Simulation summary

Sc2InCl4F3 [P2/m]
functional: a learned potential, which relaxed it where DFT didn't
V (MLIP-relaxed): 23.21 A^3/atom
MLFF formation energy at the MLFF-optimized geometry: -2.869 eV/atom
ΔE_hull from MLFF-only structural relaxation: 18 meV/atom

RbKGe2Cl6 [P21]
functional: HSE06 hybrid DFT
theoretical Eg^dir: 4.84 eV

Pd2TeSe3 [P1]
functional: r2SCAN meta-GGA
volume per atom: 24.6 A^3/atom

PrFe2Si2 [I4/mmm], compare: elements
functional: DFT-LDA
remark: 4f levels left out
V_LDA: 15.08 A^3/atom
energy of formation ΔEf (DFT-LDA): -0.662 eV/atom
experiment: volume = 16.21 Å³/atom (diffraction)

Sr3Al2P4 [C2/c]
functional: r2SCAN+rVV10
density: 3.30 g/cm³
formation energy ΔEcp relative to the most competing phases: -50 meV/atom
cohesive energy: 4.25 eV/atom

ZrCu4Cd [F-43m]
functional: r2SCAN meta-GGA
net spin moment: 0.00 Bohr magnetons per atom

NaNi2AlO6 [P2/m]
functional: r2SCAN+rVV10
formation energy per atom: -1.76 eV/atom

SrMnF6 [Fm-3m]
functional: r2SCAN+U
theoretical electronic band gap: 4.15 eV